Calculated properties

DFT-r2SCAN gives thortveitite-type yttrium disilicate a volume per atom of 13 Å3/atom. As measured, Y2Si2O7 (C2/m) has a volume of 12.91 Å³/atom (100 K, diffraction). DFT-r2SCAN predicts that LaIr2 in Fd-3m (remark: without LO-TO splitting) has a highest phonon wavenumber at q = 0 (without LO–TO splitting) of 188 1/cm.